Simulation summary

Calculations on Sc3Ti3W2Zn4 [I4/mmm] with PET-OMat-S (machine-learned potential) yield an atomic volume of 17.4 Å3/atom.
Calculations on Ta2InC [P63/mmc] with PBEsol yield an atomic volume of 15.3 Å3/atom.
With HSE06, we obtain for Sr2MnO2Cl2 [I4/mmm] (-1.6% uniaxial strain along [001]) an atomic volume of 18.6 Å3/atom.
Calculations on thallium hexafluoroantimonate [C2/m] with PBEsol yield an atomic volume of 19.4 Å3/atom.
Calculations on GeSi3 [R-3] (+0.5% biaxial strain in the (0001) plane) with r2SCAN yield an atomic volume of 19.1 Å3/atom.
With EAM (force field), we obtain for TiAl5 [C2/m] an atomic volume of 17.0 Å3/atom.
With r2SCAN-L, we obtain for Y3Pt2Zn [P4/mmm] an atomic volume of 21.6 Å3/atom.
Calculations on NbSi2 [Cmcm] with HSEsol yield an atomic volume of 14.6 Å3/atom. In the lab, NbSi2 (P6222) shows a volume of 14.60 Å³/atom (diffraction).
With rVV10, we obtain for germanium diselenide [I-42d] (-1.5% biaxial strain in the (110) plane) (remark: doubtful: it relaxed to a cell whose proportions differ from the given one's by over 8%) an atomic volume of 27.5 Å3/atom.
With r2SCAN, we obtain for CuHg2GaTe3S [P1] an atomic volume of 28.6 Å3/atom.
With optB88-vdW, we obtain for K2CaSnO4 [P2/m] an atomic volume of 15.1 Å3/atom.
Calculations on Nb4N3 [R-3m] with PET-MAD-S 1.6 (machine-learned potential) yield an atomic volume of 12.1 Å3/atom.
Calculations on Ir3PtGa4 [P4/mmm] with PBEsol yield an atomic volume of 14.0 Å3/atom.
Calculations on Ir2SnGeTe8 [P-1] with LDA yield an atomic volume of 25.9 Å3/atom.
With PBEsol, we obtain for TiZrMoSi6 [P2] an atomic volume of 14.4 Å3/atom.
Calculations on Si7C [P-4m2] with GFN1-xTB (tight binding) yield an atomic volume of 18.8 Å3/atom.